- orthorhombic Ag2S (Cmcm, no. 63), started as P21/c: r2SCAN density 6.711 g/cm³, mean distance to the nearest neighbour 2.443 Å, lattice constant a 4.744 Å, lattice constant b 6.991 Å, lattice constant c 7.396 Å, shortest distance from Ag to another atom 2.414 Å; vs experiment: Ag2S (α, monoclinic, P21/c): density = 7.3 g/cm³
- GeSc2Se2Te2 (I-4m2): r2SCAN density 5.210 g/cm³, mean distance to the nearest neighbour 2.779 Å, lattice constant a 5.782 Å, lattice constant c 10.98 Å, mean distance from the Sc site to its 6 nearest neighbours 2.853 Å
- Mo2S3Se (Pm): PBE+D3(BJ) density 5.680 g/cm³, mean distance to the nearest neighbour 2.417 Å, lattice constant a 7.097 Å, lattice constant b 3.184 Å, lattice constant c 9.616 Å, β of the conventional cell 99.10 °
- RuCo2Ni (P4/mmm): PBEsol density 10.38 g/cm³, mean distance to the nearest neighbour 2.499 Å, lattice constant a 3.555 Å, lattice constant c 3.514 Å, mean distance from the Ru site to its 12 nearest neighbours 2.504 Å
- cubic Eu3FeO (Pm-3m, no. 221), -2% biaxial strain in the (110) plane: PBE density 7.408 g/cm³, mean distance to the nearest neighbour 2.642 Å, shortest distance from Eu to its first shell of neighbours 2.420 Å, longest distance from Eu to its first shell of neighbours 2.473 Å, strain normal to the (110) plane 2.191 %
- rhombohedral Li2CuMn3O8 (R-3m, no. 166): PBE (remark: doubtful) density 4.372 g/cm³, mean distance to the nearest neighbour 1.928 Å, lattice constant a 5.756 Å, lattice constant c 14.70 Å, mean distance from the Cu site to its 6 nearest neighbours 2.072 Å
- orthorhombic ordered Hf0.25Zr0.75O2 (Pmmm, no. 47): PBE density 6.168 g/cm³, mean distance to the nearest neighbour 2.112 Å
- rhombohedral ordered In1.5Ga0.5O3 (R3, no. 146): PBE density 6.851 g/cm³, mean distance to the nearest neighbour 2.073 Å, lattice constant a 5.449 Å, lattice constant c 14.43 Å, mean distance from the Ga site to its 6 nearest neighbours 2.052 Å
- cubic BaTiO3: PBE density 5.964 g/cm³, mean distance to the nearest neighbour 2.176 Å, lattice constant a 4.019 Å, mean distance from the Ti site to its 6 nearest neighbours 2.010 Å; vs experiment: density = 6 g/cm³ (cubic perovskite, approximate), a = 3.996 Å (cubic perovskite)
- hexagonal InVP2Cl2 (P-6m2, no. 187): PBE+D3(BJ) density 3.832 g/cm³, mean distance to the nearest neighbour 2.551 Å, lattice constant a 3.623 Å, lattice constant c 11.39 Å, mean distance from the Cl site to its 3 nearest neighbours 2.800 Å
- Mg2BeZnTe4 (R3m): PBE density 4.360 g/cm³, mean distance to the nearest neighbour 2.639 Å, lattice constant a 4.378 Å, lattice constant c 43.59 Å, mean distance from the Be site to its 4 nearest neighbours 2.581 Å
- Na2SbNO6 (R32): PBEsol density 3.196 g/cm³, mean distance to the nearest neighbour 1.707 Å, lattice constant a 5.496 Å, lattice constant c 16.55 Å, mean distance from the Sb site to its 3 nearest neighbours 1.848 Å
- B1 SnC: PBEsol density 8.133 g/cm³, mean distance to the nearest neighbour 2.372 Å, lattice constant a 4.744 Å, mean distance from the Sn site to its 6 nearest neighbours 2.372 Å
- MoWS2Se2 (P3m1): PBE+D3(BJ) density 7.489 g/cm³, mean distance to the nearest neighbour 2.448 Å, lattice constant a 3.214 Å, lattice constant c 12.44 Å, mean distance from the W site to its 6 nearest neighbours 2.472 Å
- monoclinic YScSi2O7 (C2/m, no. 12), C2 order with 67% unlike pairs: PBEsol density 3.755 g/cm³, mean distance to the nearest neighbour 1.731 Å, lattice constant a 10.38 Å, lattice constant b 8.657 Å, lattice constant c 6.695 Å, β of the conventional cell 117.4 °
- cubic BaSrTi2O6 (Fm-3m, no. 225), +0.75% biaxial strain in the (001) plane: r2SCAN density 5.526 g/cm³, mean distance to the nearest neighbour 2.145 Å, shortest distance from Sr to its first shell of neighbours 2.802 Å, longest distance from Sr to its first shell of neighbours 2.819 Å, strain normal to the (001) plane -0.489 %
- rhombohedral Na6CSe (R-3m, no. 166): PBEsol density 1.772 g/cm³, mean distance to the nearest neighbour 2.649 Å, lattice constant a 4.686 Å, lattice constant c 33.84 Å, mean distance from the Se site to its 8 nearest neighbours 3.218 Å
- monoclinic Ga2Al2N3P (Pm, no. 6): PBEsol density 4.282 g/cm³, mean distance to the nearest neighbour 1.969 Å, lattice constant a 5.396 Å, lattice constant b 3.310 Å, lattice constant c 5.785 Å, β of the conventional cell 90.06 °
- CuTlSSe (Pmm2): r2SCAN density 6.564 g/cm³, mean distance to the nearest neighbour 2.411 Å, lattice constant a 4.083 Å, lattice constant b 4.098 Å, lattice constant c 5.730 Å, mean distance from the Tl site to its 4 nearest neighbours 2.648 Å
- Cd2SnSe3 (P-3m1): PBE density 6.441 g/cm³, mean distance to the nearest neighbour 2.904 Å, lattice constant a 4.142 Å, lattice constant c 10.07 Å, mean distance from the Cd site to its 6 nearest neighbours 2.885 Å
- wurtzite CdO (P63mc): PBEsol density 6.543 g/cm³, mean distance to the nearest neighbour 2.192 Å, lattice constant a 3.638 Å, lattice constant c 5.687 Å, mean distance from the Cd site to its 4 nearest neighbours 2.198 Å; vs experiment: CdO (rock-salt, Fm-3m): density = 8.15 g/cm³
- rock-salt LiCl (Fm-3m), -1% biaxial strain in the (001) plane: r2SCAN density 2.168 g/cm³; vs experiment: unstrained LiCl (Fm-3m): density = 2.068 g/cm³ (single crystal, 295 K)
- trigonal HgMnS2 (P3m1, no. 156): PBE (remark: not the ground state) density 5.437 g/cm³, mean distance to the nearest neighbour 2.458 Å, lattice constant a 4.109 Å, lattice constant c 6.676 Å, mean distance from the Mn site to its 4 nearest neighbours 2.451 Å
- rhombohedral CdPbTe2 (R3m, no. 160): PBEsol density 6.018 g/cm³, mean distance to the nearest neighbour 2.884 Å, lattice constant a 4.601 Å, lattice constant c 25.95 Å, mean distance from the Pb site to its 4 nearest neighbours 3.134 Å
- orthorhombic TaAl (Cmmm, no. 65): r2SCAN density 10.43 g/cm³, mean distance to the nearest neighbour 2.816 Å, lattice constant c 4.192 Å, mean distance from the Ta site to its 14 nearest neighbours 2.998 Å
- orthorhombic WPt2Si3 (Pmc2_1, no. 26): r2SCAN density 12.34 g/cm³, mean distance to the nearest neighbour 2.439 Å, lattice constant a 3.499 Å, lattice constant b 9.195 Å, lattice constant c 5.505 Å, mean distance from the W site to its 10 nearest neighbours 2.671 Å
- B2 TaRu (Pm-3m, no. 221): PBE density 14.65 g/cm³, mean distance to the nearest neighbour 2.748 Å, lattice constant a 3.174 Å, mean distance from the Ta site to its 8 nearest neighbours 2.748 Å; vs experiment: a = 3.187 Å (diffraction); TaRu (L1_0, P4/mmm): density = 14.83 g/cm³
- CsTlI2 (P4/mmm): PBE density 5.479 g/cm³, mean distance to the nearest neighbour 3.832 Å, lattice constant a 4.469 Å, lattice constant c 8.971 Å, mean distance from the Cs site to its 8 nearest neighbours 3.967 Å
- hexagonal GeO2 (P6_422, no. 181): PBEsol density 3.526 g/cm³, lattice constant a 5.381 Å; vs experiment: GeO2 (phase not stated): density = 4.228 g/cm³ (given as specific gravity)
- orthorhombic Ti2Sn3O10 (Cmmm, no. 65): PBE density 5.735 g/cm³, mean distance to the nearest neighbour 2.003 Å, lattice constant a 6.723 Å, lattice constant b 6.733 Å, lattice constant c 15.66 Å
- SnGeO4 (I41/a): PBEsol density 6.799 g/cm³, mean distance to the nearest neighbour 1.839 Å, lattice constant a 4.825 Å, lattice constant c 10.71 Å, mean distance from the Sn site to its 8 nearest neighbours 2.199 Å
- B4 MgSe: PBEsol density 3.280 g/cm³, mean distance to the nearest neighbour 2.569 Å, lattice constant a 4.219 Å, lattice constant c 6.782 Å, shortest distance from Mg to another atom 2.569 Å; vs experiment: a = 4.145, c = 6.723 Å (hexagonal); MgSe (phase not stated): density = 4.268 g/cm³